{"formula": "1T-tin disulfide", "xc": "HSE06@PBE", "calculated smallest direct gap [eV]": 2.594, "measured": "smallest direct gap 2.88 eV (CdI2 type, single crystal, forbidden direct transitions, optical absorption)"}
{"formula": "B1 silver chloride", "case": "-3% equibiaxial strain in (110)", "xc": "HSE06@PBE", "calculated smallest direct gap [eV]": 4.096, "measured": "unstrained AgCl (Fm-3m): smallest direct gap 5.15 eV (single crystal, direct transition at zone centre)"}
{"formula": "ordered Hg0.5Zn0.5S", "sg": "No. 8", "xc": "SCAN", "calculated smallest direct gap [eV]": 0.756}
{"formula": "FeTeSe", "sg": "No. 31", "case": "-1.5% [010] uniaxial strain", "xc": "AM05", "calculated smallest direct gap [eV]": 0.535}
{"formula": "B2NP", "sg": "No. 160", "case": "+1.5% equibiaxial strain in (0001)", "xc": "GW (G0W0 from PBE)", "calculated smallest direct gap [eV]": 2.309}
{"formula": "K2TiMoO6", "sg": "No. 38", "xc": "PW91", "calculated smallest direct gap [eV]": 1.331}
{"formula": "rock-salt PbTe", "sg": "Fm-3m", "case": "-1.2% uniaxial strain along [001]", "xc": "r2SCAN", "calculated smallest direct gap [eV]": 1.057, "measured": "unstrained PbTe (rocksalt, Fm-3m): smallest direct gap 0.32 eV (300 K)"}
{"formula": "α-quartz SiO2", "sg": "P3221", "case": "+2% biaxial strain in the (0001) plane", "xc": "WC", "calculated smallest direct gap [eV]": 5.946, "measured": "unstrained SiO2 (P42/mnm): optical gap 8.75 eV (single crystal, 290 K, optical absorption threshold)"}
{"formula": "ordered W0.75Mo0.25SeTe", "sg": "No. 6", "case": "-2.4% [100] uniaxial strain", "xc": "LDA", "calculated smallest direct gap [eV]": 0.918}
{"formula": "GaCdInO4", "sg": "No. 160", "xc": "B3LYP", "calculated smallest direct gap [eV]": 2.571}
{"formula": "CdZnSe2", "sg": "P-4m2", "case": "on the lattice of CdZnS2", "xc": "HSE06", "calculated smallest direct gap [eV]": 2.182, "measured": "unstrained CdZnSe2 (alloy, F-43m): band gap 2.1 eV (experimental value quoted from Adachi's 2009 compilation)"}
{"formula": "InPO4 (indium phosphate)", "sg": "No. 152", "xc": "vdW-DF-cx", "calculated smallest direct gap [eV]": 3.241}